crystal, symmetry, system, method, remark, result, observed
Fe3 Ni2 Pt1, P4/mmm, -, LDA (VWN), -, density of states within about 0.2 eV of the Fermi level 0.739 states/eV per atom; spin polarisation near the Fermi level -51.25 %; largest spin moment on one atom 2.673 μB, -
Ag1 Cu5 Pt2, Cmmm, -, revTPSS, -, density of states within about 0.2 eV of the Fermi level 0.371 states/eV per atom, -
N2 Nb1 Zr1, R-3m, -, DFT (LDA), -, density of states within about 0.2 eV of the Fermi level 0.368 states/eV per atom; mean Fermi velocity 8.202 10⁵ m/s, -
Cr1 Hf2 Sb2 Ta3, Pm, -, DFT-PBE, -, density of states within about 0.2 eV of the Fermi level 0.833 states/eV per atom; spin polarisation near the Fermi level -31.24 %; largest spin moment on one atom 1.496 μB, -
Ta2NbSi6, C222, "+3% biaxial strain in the (001) plane, other dimensions held", DFT (LDA), -, density of states within about 0.2 eV of the Fermi level 0.357 states/eV per atom, -
L10 NiMn, P4/mmm, -, DFT (LDA), -, density of states within about 0.2 eV of the Fermi level 0.805 states/eV per atom; mean Fermi velocity 3.228 10⁵ m/s; spin polarisation near the Fermi level -58.78 %; largest spin moment on one atom 3.316 μB, -
Mo1 N2 Nb1, P-6m2, -, DFT-PBE, -, density of states within about 0.2 eV of the Fermi level 0.384 states/eV per atom, -
ZrWSi, P3m1, -, DFT (LDA), -, density of states within about 0.2 eV of the Fermi level 0.561 states/eV per atom; mean Fermi velocity 3.910 10⁵ m/s, -
Fe1 Pd1, Pm-3m, same cell size and shape as CoFe, DFT-PBEsol, -, density of states within about 0.2 eV of the Fermi level 1.310 states/eV per atom; mean Fermi velocity 3.014 10⁵ m/s; spin polarisation near the Fermi level -83.42 %; largest spin moment on one atom 2.797 μB, "unstrained Fe1 Pd1 (P4/mmm): ordered moment = 3.01 μB (powder, for Fe, neutron diffraction at room temperature)"
Ca2 Fe1 O6 Zr1, Fm-3m, -, DFT-PBE, doubtful, density of states within about 0.2 eV of the Fermi level 0.343 states/eV per atom; spin polarisation near the Fermi level -100 %; largest spin moment on one atom 1.589 μB, -
Bi2 O2 Te1, I4/mmm, -, DFT (LDA), -, density of states within about 0.2 eV of the Fermi level 0.047 states/eV per atom, -
gamma-Ni, -, -, DFT-PBEsol, -, density of states within about 0.2 eV of the Fermi level 1.620 states/eV per atom; mean Fermi velocity 2.961 10⁵ m/s; spin polarisation near the Fermi level -79.58 %; shear modulus (Hill average) 111.3 GPa; Young's modulus (Hill average) 287.5 GPa; elastic constant C11 323.0 GPa, "shear modulus = 77 GPa (approximate), Young's modulus = 210 GPa (approximate), C11 = 261.4 GPa (single crystal, 4 K, 10 MHz pulse-echo)"
Ni2 O1 S1, P4/mmm, -, PW91, doubtful, density of states within about 0.2 eV of the Fermi level 0.874 states/eV per atom; mean Fermi velocity 4.538 10⁵ m/s, -
Co2 Pt1 Rh1, P2/m, -, DFT-PBE, -, density of states within about 0.2 eV of the Fermi level 1.207 states/eV per atom; mean Fermi velocity 2.684 10⁵ m/s; spin polarisation near the Fermi level -60.22 %; largest spin moment on one atom 2.060 μB, -
Ge2 Ni3 Pt1 Si2, Pm, "ε = +3% along [001], all other strain components zero", DFT-PBE, -, density of states within about 0.2 eV of the Fermi level 0.339 states/eV per atom, -
Co1 Fe1 Ni1 Pt1, P4/mmm, -, WC, -, density of states within about 0.2 eV of the Fermi level 0.801 states/eV per atom; spin polarisation near the Fermi level -56.84 %; largest spin moment on one atom 2.846 μB, -
Co2 Ir1 Pt1, C2/m, biaxially strained by -1% in the (001) plane, DFT-PBE, -, density of states within about 0.2 eV of the Fermi level 1.195 states/eV per atom; mean Fermi velocity 3.242 10⁵ m/s; spin polarisation near the Fermi level -31.59 %; largest spin moment on one atom 1.830 μB, -
Co1 Pb1, Pm-3m, same cell size and shape as CoSn, DFT-PBEsol, -, density of states within about 0.2 eV of the Fermi level 1.042 states/eV per atom; mean Fermi velocity 2.787 10⁵ m/s; spin polarisation near the Fermi level -55.79 %; shear modulus (Hill average) 25.77 GPa; Young's modulus (Hill average) 73.95 GPa; elastic constant C11 220.5 GPa, -
CsCl-type RuSi, Pm-3m, uniaxial [110] strain of -1%, DFT-PBEsol, doubtful, density of states within about 0.2 eV of the Fermi level 0.133 states/eV per atom, -
Bi2 In2 Pd3, C2/m, -, TPSS, -, density of states within about 0.2 eV of the Fermi level 0.427 states/eV per atom, -
B4 V3, Immm, biaxially strained by -1% in the (010) plane, DFT-PBEsol, -, "density of states within about 0.2 eV of the Fermi level 0.402 states/eV per atom; energy relative to the unstrained cell 3.718 meV/atom; mean in-plane stress, positive in tension -7.081 GPa", -
anti-NiAs-type NbN, -, biaxially strained by +1% in the (0001) plane, DFT-PBEsol, -, "density of states within about 0.2 eV of the Fermi level 0.217 states/eV per atom; mean Fermi velocity 4.770 10⁵ m/s; energy relative to the unstrained cell 4.684 meV/atom; mean in-plane stress, positive in tension 7.196 GPa", -
B2 Cr1 Zr2, P4/mbm, -, PW91, not the ground state, density of states within about 0.2 eV of the Fermi level 0.720 states/eV per atom; spin polarisation near the Fermi level -47.19 %; largest spin moment on one atom 1.493 μB, -
Ge2 Hf1 Sn1, P-4m2, -, LAK, doubtful, density of states within about 0.2 eV of the Fermi level 0.050 states/eV per atom, -